Computed values

PBEsol predicts that BaAlGe in P-6m2 has a density of states N(E) averaged over approximately EF ± 0.2 eV of 0.564 states/eV per atom, a Fermi velocity averaged over the Fermi surface of 4.364 10⁵ m/s, a shear modulus (VRH average) of 36.32 GPa, a VRH-averaged elastic modulus E of 86.89 GPa, a single-crystal elastic constant C11 of 108.8 GPa and a single-crystal elastic constant C12 of 30.32 GPa.

PBE predicts that Os in P63/mmc has a basal-plane ρλ of 6.511 10⁻¹⁶ Ω m² and a ρ0λ along c of 4.371 10⁻¹⁶ Ω m².

r²SCAN gives zinc-blende BeSe in F-43m a volume per atom of 17 Å3/atom.

PBEsol predicts that TaTiAl6 in Cmmm, orthorhombic has a density of states N(E) averaged over approximately EF ± 0.4 eV of 0.316 states/eV per atom, a shear modulus (VRH average) of 103.6 GPa, a VRH-averaged elastic modulus E of 243.7 GPa, a highest Γ-point phonon frequency of the simulation cell of 386.7 1/cm, a ΔH_mix relative to TiAl3 (I4/mmm) and TaAl3 (I4/mmm) of -6.050 meV/atom and a polycrystalline Poisson's ratio ν (Hill average) of 0.177.

Experiment gives CsF (Fm-3m) a = 6.01 Å (cF8) and a density of 4.64 g/cm³ (single crystal). PBEsol predicts that rock-salt CsF in Fm-3m, cubic has a lattice parameter a of 5.957 Å, a density ρ of 4.772 g cm⁻³, a mean nearest-neighbour distance of 2.979 Å and an average bond length from Cs to its 6 closest atoms of 2.979 Å.

When ZnTe (F-43m) is measured, the volume is 28.22 Å³/atom (diffraction). PBEsol gives ZnTe in F-43m a volume per atom of 28 Å3/atom.

PBEsol+D3(BJ) predicts that ordered In0.5Al0.5N in P3m1, trigonal has an electron effective mass m* of 0.14 m₀.

LDA gives ZnAl2Se4 in I-4, tetragonal (same cell size and shape as CdAl2Se4) a single-crystal elastic constant C33 of 53.66 GPa, a single-crystal elastic constant C44 of 33.93 GPa, a polycrystalline Poisson's ratio ν (Hill average) of 0.212, a vL (polycrystal) of 3.956 km/s, a speed of sound (shear waves, polycrystal) of 2.392 km/s and a Debye temperature derived from elastic moduli of 271.7 K.

revPBE gives NbZr2CN2 in I4mm, tetragonal a density of states N(E) averaged over approximately EF ± 0.2 eV of 0.304 states/eV per atom.

PBEsol predicts that BaPbW2O8 in I-4, tetragonal has a static εr of 21.

PET-OMAD-S (machine-learned potential) predicts that CuAl3 in I4/mmm has a ΔEf of 0.0 eV/atom.

PBE gives MgPbS2 in P4/mmm, tetragonal a density of states N(E) averaged over approximately EF ± 0.4 eV of 0.034 states/eV per atom.

SCAN predicts that SnGe in F-43m (-1.5% biaxial strain in the (001) plane) has a density of states N(E) averaged over approximately EF ± 0.2 eV of 0.030 states/eV per atom.

r²SCAN gives layered LiNbO2 (at a pressure of 16 GPa) a hole effective mass mh* harmonically averaged over directions of 0.583 m₀.

PBEsol gives AgAlS2 in P3m1, trigonal (+1.5% uniaxial deformation along [0001], cell otherwise fixed) an E(ε) − E(0) of 2.350 meV/atom and a σ (uniaxial, tension positive) of 2.830 GPa.

PET-OMAD-S (machine-learned potential) gives ScAuGe in F-43m, cubic (remark: without LO-TO splitting) a maximum zone-center phonon frequency (no LO-TO splitting) of 230 1/cm.